[PBEsol+SOC] NiCN2 (space group R-3m): calculated E_g = 0.35 eV
[HSE06] Mg2SeTe (space group I-42d), at 1.5 GPa: calculated E_g = 3.37 eV
[TASK] Cs3Au2I (space group Immm), -2% uniaxial strain along [001]: calculated E_g = 4.92 eV
[BLYP] BaAg2SiTe3Se (space group Cm) (remark: doubtful: it relaxed to a cell whose proportions differ from the given one's by over 8%): calculated E_g = 0.50 eV
[HLE17] Cs2SrCd2S4 (space group C2/m), on the lattice of Cs2SrZn2S4: calculated E_g = 2.85 eV
[MN12-SX] wurtzite beryllium oxide (space group P63mc), -2% biaxial strain in the (10-10) plane: calculated E_g = 9.88 eV; vs measured: unstrained BeO (wurtzite, P63mc): band gap = 10.6 eV
[HSE06] Sn2GePb7 (space group R3m): calculated E_g = 0.00 eV
[r2SCAN+SOC] Mg2Cd2Se3Te (space group Cm): calculated E_g = 0.32 eV